We ran BLYP on rock-salt lanthanum monosulfide (space group Fm$\bar{3}$m) and found that its mean atomic volume is 26.9 Å³/atom. Experiment gives it a volume of 25.08 Å³/atom (diffraction). We ran BLYP on indium(I) iodide (space group Cmcm) (remark: it relaxed far from the starting structure) and found that its mean atomic volume is 75.9 Å³/atom. As measured, it has a volume of 37.35 Å³/atom (diffraction). When trigonal tellurium (space group P3$_1$21) is calculated with PBE, the mean atomic volume is 35.1 Å³/atom. As measured, Te (P3121) has a volume of 34.00 Å³/atom (diffraction). When Cs$_2$Ag$_2$TiS$_4$ (space group P4$_2$/mcm) is calculated with vdW-DF2, the mean atomic volume is 30.7 Å³/atom. Experiment gives it a volume of 27.35 Å³/atom (153 K, diffraction). We ran MS2 on oldhamite (calcium sulfide) and found that its mean atomic volume is 23.0 Å³/atom. In experiments on it, the volume is 23.03 Å³/atom (diffraction). When CeNiC$_2$ (space group Amm2) is calculated with AM05, the mean atomic volume is 12.5 Å³/atom. When tetragonal magnesium hydride is calculated with HSEsol, the mean atomic volume is 9.9 Å³/atom. Measurements on it find a volume of 10.27 Å³/atom (diffraction). We ran PBEsol, at 300 K with vibrations, on the crystal relaxed again in that on o-Fe$_7$C$_3$ (space group Pnma) and found that its mean atomic volume is 8.8 Å³/atom. In experiments on it, the volume is 9.31 Å³/atom (diffraction). When Heusler Co$_2$FeSi is calculated with rev-vdW-DF2, the mean atomic volume is 10.9 Å³/atom. When zinc-blende gallium antimonide is calculated with B3LYP, the mean atomic volume is 30.4 Å³/atom. When Sr$_3$Cr$_2$O$_8$ (space group R$\bar{3}$m) is calculated with r²SCANh, the mean atomic volume is 13.8 Å³/atom. Experimentally, Sr3Cr2O8 (R-3m) has a volume of 13.89 Å³/atom (diffraction). When chalcopyrite zinc tin arsenide (space group I$\bar{4}$2d) is calculated with PBE, the mean atomic volume is 26.3 Å³/atom. In experiments on it, the volume is 25.04 Å³/atom (diffraction). When half-Heusler yttrium platinum antimonide is calculated with PBE+D3, the mean atomic volume is 23.3 Å³/atom. Measurements on it find a volume of 23.05 Å³/atom (diffraction). We ran optB86b-vdW on 3C-silicon carbide (space group F$\bar{4}$3m) and found that its mean atomic volume is 10.5 Å³/atom. When SiC (F-43m) is measured, the volume is 10.35 Å³/atom (diffraction). When kesterite-type CZTS is calculated with RPBE, the mean atomic volume is 21.2 Å³/atom. Experiment gives it a volume of 20.02 Å³/atom (293 K, diffraction). We ran revPBE on zinc-blende mercury selenide (space group F$\bar{4}$3m) and found that its mean atomic volume is 31.7 Å³/atom. When HgSe (F-43m) is measured, the volume is 28.15 Å³/atom (diffraction). We ran vdW-DF-cx on CuFeS2 (space group I-42d) and found that its mean atomic volume is 17.3 Å³/atom. In the lab, it shows a volume of 18.22 Å³/atom (diffraction). We ran LDA on α-manganese molybdate (remark: it relaxed far from the starting structure) and found that its mean atomic volume is 12.1 Å³/atom. In the lab, it shows a volume of 14.23 Å³/atom (diffraction). We ran PBE+D3 on vanadium aluminum carbide MAX phase and found that its mean atomic volume is 11.6 Å³/atom. When Rh$_2$Si (space group Pnma) is calculated with r2SCAN, the mean atomic volume is 13.2 Å³/atom. When hexagonal MnPtGa (space group P6$_3$/mmc) is calculated with r2SCAN, the mean atomic volume is 15.1 Å³/atom. In the lab, MnPtGa (P63/mmc) shows a volume of 15.08 Å³/atom (diffraction). We ran vdW-DF2 on PbCuAsS$_3$ (space group Pmn2$_1$) and found that its mean atomic volume is 26.3 Å³/atom. As measured, it has a volume of 22.49 Å³/atom (diffraction). When rhombohedral antimony is calculated with revPBE+D3, the mean atomic volume is 28.8 Å³/atom. As measured, Sb (R-3m) has a volume of 30.20 Å³/atom (diffraction). When cotunnite-type stannous chloride (space group Pnma) is calculated with r²SCAN+rVV10, the mean atomic volume is 26.2 Å³/atom. Experiment gives it a volume of 26.49 Å³/atom (diffraction).